Benchmark for Cr2GaN (P63/mmc)

### Lattice constant c
| source | value | notes |
|---|---|---|
| DFT-PBEsol | 12.19 Å | calculated |
| DFT-r2SCAN | 12.74 Å | calculated |
| experiment | 12.7 Å | - |
| experiment | 12.77 Å | MAX phase |
| experiment | 12.722 Å | powder XRD |

### Lattice constant a
| source | value | notes |
|---|---|---|
| DFT-PBEsol | 2.859 Å | calculated |
| DFT-r2SCAN | 2.914 Å | calculated |
| experiment | 2.87 Å | MAX phase |
| experiment | 2.882 Å | powder XRD |
| experiment | 2.875 Å | hexagonal |

### Density
| source | value | notes |
|---|---|---|
| r2SCAN+rVV10 | 6.77 g/cm³ | calculated |
| DFT-r2SCAN | 6.7 g/cm³ | calculated |
| DFT-PBEsol | 7.15 g/cm³ | calculated |
| experiment | 6.82 g/cm³ | theoretical density from lattice parameters |